DFT results

In the lab, H2CdO2 (P-3m1) shows a band gap of 4.45 eV (nanostructure, 40 nm, optical absorption). According to HSE06@PBE, H2CdO2 [No. 164] has a calculated bandgap energy of 3.21 eV.
According to GFN1-xTB (tight binding), a nitrogen-on-carbon substitution (site 1 of 2) in Si2CGe [No. 156] (substituted fraction x = 1/8) has an average DOS within approximately ±0.4 eV of the Fermi level of 0.147 states/eV per atom.
At the PBE level, a neutral vacancy on the oxygen sublattice (site 1 of 4) in ordered Sn0.5Ge0.25Si0.25O2 [No. 35] (24-atom simulation cell, with respect to the elemental phases) (remark: doubtful: it includes the strain energy of another functional's geometry) shows a defect formation enthalpy ΔH_f of 3.80 eV.
At the SevenNet-l3i5 (machine-learned potential) level, a neutral vacancy on the silicon sublattice (site 7 of 9) in ordered Ge0.25Si0.75 [No. 156] (48-atom host supercell, Si-rich regime) shows a defect formation enthalpy ΔH_f of 2.26 eV.